{"formula": "GaB4As5", "sg": "Imm2", "case": "(100) surface, 3.5 Å film", "xc": "HISS", "ionization potential (IP) [eV]": 6.2}
{"formula": "orthorhombic B4Nb3Ti", "sg": "#25", "case": "B-site C (site 4 of 4), 1 in every 16 substituted", "xc": "PBEsol", "substitution energy [eV]": 0.8}
{"formula": "tetragonal HfInPd2", "sg": "#123", "case": "In-site Al, +1.6% biaxial strain in the (001) plane (indexed on the ordered cell), 1 in 8", "xc": "r²SCAN", "remark": "doubtful: it includes the strain energy of another functional's geometry", "substitution energy [eV]": 0.0}
{"formula": "FeCoSi", "sg": "P-62m", "case": "(10-10) surface, 5.1 Å film", "xc": "PBEsol", "average distance from each atom to its closest neighbor [Å]": 2.260, "film thickness measured between the outermost atomic centers [Å]": 3.519, "min. internuclear distance [Å]": 2.208}
{"formula": "hexagonal InLaNi(10-10) surface", "sg": "#189", "case": "6.4 Å thick", "xc": "r²SCAN", "average distance from each atom to its closest neighbor [Å]": 2.781, "film thickness measured between the outermost atomic centers [Å]": 5.062, "min. internuclear distance [Å]": 2.633}
{"formula": "monoclinic Ba3P4Zn2(010) surface", "sg": "#12", "case": "8.6 Å thick", "xc": "r²SCAN", "surface energy [J/m2]": 0.7}
{"formula": "Mo6NiGa", "sg": "Pm-3", "xc": "PBEsol", "mean atomic volume [A^3/atom]": 14}
{"formula": "triclinic Hf4Se10Ta", "sg": "#2", "case": "Hf-site Ti (site 1 of 2), 1 in every 8 substituted", "xc": "r2SCAN+SOC", "remark": "doubtful: it includes the strain energy of another functional's geometry", "substitution energy [eV]": 0.8}
{"formula": "monoclinic ordered CuAlS1.5Se0.5", "sg": "#5", "case": "Cu-site Mn, 1 in every 8 substituted", "xc": "PBEsol", "substitution energy [eV]": 1.2}
{"formula": "BaCuSi", "sg": "P-6m2", "case": "Pd substituting for Cu, 1 in 12", "xc": "optB88-vdW", "remark": "doubtful: it includes the strain energy of another functional's geometry", "substitution energy [eV]": -0.8}
{"formula": "SrCoRuGe2", "sg": "I-4m2", "xc": "HSE06", "remark": "doubtful: it includes the strain energy of another functional's geometry", "E_f [eV/atom]": -0.4}
{"formula": "ZrMoAl6", "sg": "P4/mmm", "xc": "HSE06", "average DOS within approximately ±0.4 eV of the Fermi level [states/eV per atom]": 0.206}
{"formula": "monoclinic RhV(001) surface", "sg": "#10", "case": "19.5 Å thick", "xc": "PBEsol", "surface energy [J/m2]": 2.6}
{"formula": "hexagonal CSbTi2(10-10) surface", "sg": "#194", "case": "8.3 Å thick", "xc": "PBEsol", "average DOS within approximately ±0.2 eV of the Fermi level [states/eV per atom]": 1.011}
{"formula": "trigonal Pt3S2Se8Sn2", "sg": "#156", "case": "neutral Sn on the Se site (site 1 of 8), 45-atom cell, chemical potentials of the pure elements", "xc": "rVV10", "formation enthalpy [eV]": 0.4}
{"formula": "TiVWFe7Co2", "sg": "Cm", "xc": "PBEsol", "total magnetic moment per atom [μ_B/atom]": 0.5}
{"formula": "trigonal Co3FePd2", "sg": "#156", "xc": "PBEsol", "E_f [eV/atom]": 0.1}
{"formula": "ZrS2", "sg": "Fd-3m", "case": "(001) surface, 10.3 Å film", "xc": "MS-B86bl", "electron affinity χ [eV]": 4.9}
{"formula": "Cs2Mg2KTlTe4", "sg": "Cm", "xc": "PBEsol", "Voigt–Reuss–Hill shear modulus [GPa]": 5.92, "Young's modulus (Voigt–Reuss–Hill average) [GPa]": 15.28, "largest normal-mode wavenumber at the simulation cell's Brillouin-zone center [cm-1]": 261.2, "isotropic Poisson ratio (VRH)": 0.290, "isotropic aggregate VP [km s⁻¹]": 2.139, "transverse sound velocity vt of the polycrystalline aggregate [km s⁻¹]": 1.163}
{"formula": "Mo3Nb2S7Se3", "case": "neutral S vacancy (site 6 of 7) in a sheet, supercell of 30 atoms", "xc": "r²SCAN", "vertical distance between the top and bottom atoms [Å]": 3.429, "mean outward displacement of first-shell atoms from the defect site [Å]": -0.026, "largest atomic shift in the host crystal [Å]": 0.153}
{"formula": "monoclinic Mg3O7Zn4", "sg": "#12", "xc": "HSE06", "calculated largest spacing between adjacent energy levels near the Fermi level [eV]": 4.030, "calculated E_gap (HOMO-LUMO) [eV]": 4.030}
{"formula": "monoclinic S3Sc2(010) surface", "sg": "#15", "case": "5.4 Å thick", "xc": "HSE06", "electron affinity χ [eV]": 3.3}
{"formula": "orthorhombic CoMo5Nb6(001) surface", "sg": "#71", "case": "13.5 Å thick", "xc": "HSE06", "calculated band-gap energy [eV]": 0.0}
{"formula": "rhombohedral C5N3Zr8", "sg": "#166", "xc": "PBEsol", "E_f [eV/atom]": -1.4}
{"formula": "orthorhombic Se", "sg": "#19", "case": "neutral Se vacancy (site 4 of 4), supercell of 32 atoms", "xc": "r²SCAN", "calculated largest spacing between adjacent energy levels near the Fermi level [eV]": 1.606, "calculated E_gap (HOMO-LUMO) [eV]": 1.606, "lab value": "undoped Se (hexagonal tellurium structure): band gap = 1.8 eV (298 K)"}
{"formula": "rhombohedral ordered AlP0.4As0.4Sb0.2(11-20) surface", "sg": "#160", "case": "4.0 Å thick", "xc": "HSE12", "remark": "doubtful: it includes the strain energy of another functional's geometry", "surface energy [J/m2]": 0.6}
{"formula": "orthorhombic ordered Cs2Ba0.5Ca0.5Cl2I0.5Br1.5", "sg": "#38", "xc": "r²SCAN", "remark": "doubtful", "directional harmonic mean hole mass ⟨1/mh*⟩⁻¹ [mₑ]": 2.468}
{"formula": "Ca2Cu3Zn", "sg": "P63/mmc", "xc": "PBEsol", "bulk modulus [GPa]": 68}
{"formula": "trigonal BaP2Pt2Y(11-20) surface", "sg": "#164", "case": "6.2 Å thick", "xc": "r²SCAN", "work function [eV]": 3.6}
{"formula": "LiRaFeF6", "sg": "P312", "case": "neutral Ra interstitial, 27-atom cell", "xc": "PBEsol+SOC", "net spin magnetic moment per cell [μB]": 12.99, "maximum local spin moment [μB]": 3.823, "maximum absolute m_orb over all atomic sites [μB]": 0.143}
{"formula": "rhombohedral B2Ga3NP4(11-20) surface", "sg": "#160", "case": "6.9 Å thick", "xc": "HSE06", "electron affinity χ [eV]": 4.1}
{"formula": "RbAg2FeV2O8", "sg": "P-3", "xc": "vdW-DF2", "remark": "not the ground state", "maximum local spin moment [μB]": 3.900, "lab value": "ordered moment = 3.3 μB (for Fe, 1.5 K, neutron powder diffraction)"}